{"formula": "Cr2NiB2", "sg": "Immm, orthorhombic", "xc": "DFT (PBEsol)", "lowest q = 0 optical phonon frequency ν_opt (minus sign if imaginary) [cm^-1]": 206.7}
{"formula": "Mg3Ru2In2", "sg": "R-3m", "xc": "DFT (PBEsol)", "lowest q = 0 optical phonon frequency ν_opt (minus sign if imaginary) [cm^-1]": 82.93}
{"formula": "Mg3Ni2In2", "sg": "R-3m, rhombohedral", "xc": "DFT (PBEsol)", "lowest q = 0 optical phonon frequency ν_opt (minus sign if imaginary) [cm^-1]": 77.79}
{"formula": "TiIrGe", "sg": "P-6m2, hexagonal", "xc": "HSE06 hybrid DFT", "lowest q = 0 optical phonon frequency ν_opt (minus sign if imaginary) [cm^-1]": 114.1}
{"formula": "Ru3Pt2Ni", "sg": "C2/m, monoclinic", "xc": "MACE-MPA-0 (machine-learned potential)", "lowest q = 0 optical phonon frequency ν_opt (minus sign if imaginary) [cm^-1]": 83.61}
{"formula": "gray As", "case": "+2% uniaxial strain parallel to [1-100]", "xc": "PET-OMAD-S+D3(BJ) (machine-learned potential)", "remark": "doubtful: it relaxed to a cell whose proportions differ from the given one's by over 8%", "lowest q = 0 optical phonon frequency ν_opt (minus sign if imaginary) [cm^-1]": 129.7}
{"formula": "La2Au6Zn", "sg": "P-3m1, trigonal", "xc": "PET-MAD-S 1.6 (machine-learned potential)", "lowest q = 0 optical phonon frequency ν_opt (minus sign if imaginary) [cm^-1]": 43.61}
{"formula": "ScAuAg", "sg": "I4mm", "xc": "HSE06 hybrid DFT", "lowest q = 0 optical phonon frequency ν_opt (minus sign if imaginary) [cm^-1]": 110.7}
{"formula": "Pt7Al", "sg": "Fm-3m, cubic", "xc": "DFT (PBEsol)", "lowest q = 0 optical phonon frequency ν_opt (minus sign if imaginary) [cm^-1]": 50.27}
{"formula": "HfZrS2Te2", "case": "two-dimensional crystal", "xc": "r2SCAN meta-GGA", "remark": "doubtful: the k-mesh, or the interpolation on it, may be too coarse", "lowest q = 0 optical phonon frequency ν_opt (minus sign if imaginary) [cm^-1]": -104.3}
{"formula": "La2Ga2ZnCd", "sg": "P-3m1, trigonal", "xc": "DFT (PBEsol)", "lowest q = 0 optical phonon frequency ν_opt (minus sign if imaginary) [cm^-1]": -120.7}
{"formula": "BaCuPO4", "sg": "I-4", "xc": "SevenNet-l3i5 (machine-learned potential)", "lowest q = 0 optical phonon frequency ν_opt (minus sign if imaginary) [cm^-1]": -89.52}
{"formula": "VAu2Ag6", "sg": "C2/m", "xc": "MACE-MPA-0 (machine-learned potential)", "remark": "not the ground state", "lowest q = 0 optical phonon frequency ν_opt (minus sign if imaginary) [cm^-1]": 61.55}
{"formula": "KNa2Bi", "sg": "Pmmn, orthorhombic", "xc": "PET-MAD-S 1.6 (machine-learned potential)", "lowest q = 0 optical phonon frequency ν_opt (minus sign if imaginary) [cm^-1]": 50.76}
{"formula": "VRu2TiN4", "sg": "P3m1, trigonal", "xc": "PET-OMat-S (machine-learned potential)", "lowest q = 0 optical phonon frequency ν_opt (minus sign if imaginary) [cm^-1]": -115.2}
{"formula": "C7H9N", "sg": "C2/c", "case": "at 1.5 GPa", "xc": "PET-MAD-S 1.6+D3(BJ) (machine-learned potential)", "lowest q = 0 optical phonon frequency ν_opt (minus sign if imaginary) [cm^-1]": 37.66}
{"formula": "FeCo4Mn", "sg": "P6/mmm, hexagonal", "xc": "rVV10", "lowest q = 0 optical phonon frequency ν_opt (minus sign if imaginary) [cm^-1]": -116.3}
{"formula": "PtCoNi14", "sg": "Amm2, orthorhombic", "xc": "EAM (force field)", "lowest q = 0 optical phonon frequency ν_opt (minus sign if imaginary) [cm^-1]": 82.45}
{"formula": "ZrScGa4", "sg": "P6/mmm", "xc": "HSE06 hybrid DFT", "lowest q = 0 optical phonon frequency ν_opt (minus sign if imaginary) [cm^-1]": 16.11}
{"formula": "YPO4", "sg": "I41/amd, tetragonal", "xc": "r2SCAN meta-GGA", "lowest q = 0 optical phonon frequency ν_opt (minus sign if imaginary) [cm^-1]": -773.6}
{"formula": "NaSeO2F", "sg": "P21/m, monoclinic", "xc": "SevenNet-0 (machine-learned potential)", "lowest q = 0 optical phonon frequency ν_opt (minus sign if imaginary) [cm^-1]": 26.36}
{"formula": "C3H6Cl6Si3", "sg": "P-1, triclinic", "xc": "rVV10", "lowest q = 0 optical phonon frequency ν_opt (minus sign if imaginary) [cm^-1]": 39.58}
{"formula": "LaSb2O4Cl", "sg": "P4/mmm, tetragonal", "xc": "DFT (PBEsol)", "lowest q = 0 optical phonon frequency ν_opt (minus sign if imaginary) [cm^-1]": 60.44, "mean electronic dielectric constant ε∞": 6.529, "long-wavelength refractive index n∞ averaged over polarisation directions": 2.555}
{"formula": "Mg4CdHgSn2Se8", "sg": "Pm, monoclinic", "xc": "PET-MAD-S 1.6 (machine-learned potential)", "lowest q = 0 optical phonon frequency ν_opt (minus sign if imaginary) [cm^-1]": 15.99}
{"formula": "NbFe2Ni5", "sg": "I4/mmm, tetragonal", "xc": "r2SCAN meta-GGA", "lowest q = 0 optical phonon frequency ν_opt (minus sign if imaginary) [cm^-1]": 107.7}
{"formula": "GeBi2Se2Te2", "sg": "R-3m, rhombohedral", "xc": "DFT (PBEsol)", "lowest q = 0 optical phonon frequency ν_opt (minus sign if imaginary) [cm^-1]": 30.93}
{"formula": "Al13C2", "sg": "R-3m, rhombohedral", "xc": "HSE06 hybrid DFT", "lowest q = 0 optical phonon frequency ν_opt (minus sign if imaginary) [cm^-1]": 49.23}
{"formula": "orthopyroxene MgGeO3", "case": "(001) in-plane biaxial strain of -0.75%", "xc": "r2SCAN meta-GGA", "lowest q = 0 optical phonon frequency ν_opt (minus sign if imaginary) [cm^-1]": 59.19}
{"formula": "RhPt5Ni4", "sg": "P4/mmm, tetragonal", "xc": "MACE-MPA-0 (machine-learned potential)", "lowest q = 0 optical phonon frequency ν_opt (minus sign if imaginary) [cm^-1]": 45.29}
{"formula": "sellaite (MgF2)", "case": "(110) in-plane biaxial strain of +2%", "xc": "DFT (PBEsol)", "lowest q = 0 optical phonon frequency ν_opt (minus sign if imaginary) [cm^-1]": 95.46, "mean electronic dielectric constant ε∞": 2.036, "long-wavelength refractive index n∞ averaged over polarisation directions": 1.427, "experiment": "unstrained MgF2 (P42/mnm): refractive index 1.38 (at 500 nm); unstrained MgF2 (rutile, P42/mnm): electronic permittivity 1.91"}
{"formula": "Ba2Si3O8", "sg": "P21, monoclinic", "case": "(001) biaxial strain, ε∥ = +1.5%, ε⊥ = 0", "xc": "DFT (PBEsol)", "lowest q = 0 optical phonon frequency ν_opt (minus sign if imaginary) [cm^-1]": 37.70, "mean electronic dielectric constant ε∞": 2.835, "long-wavelength refractive index n∞ averaged over polarisation directions": 1.684, "experiment": "unstrained Ba2Si3O8 (P21/c): refractive index 1.645 (powder, at 589 nm, greatest principal value, immersion)"}
{"formula": "YLuBi2", "sg": "P4/mmm", "xc": "r2SCAN meta-GGA", "lowest q = 0 optical phonon frequency ν_opt (minus sign if imaginary) [cm^-1]": 46.65}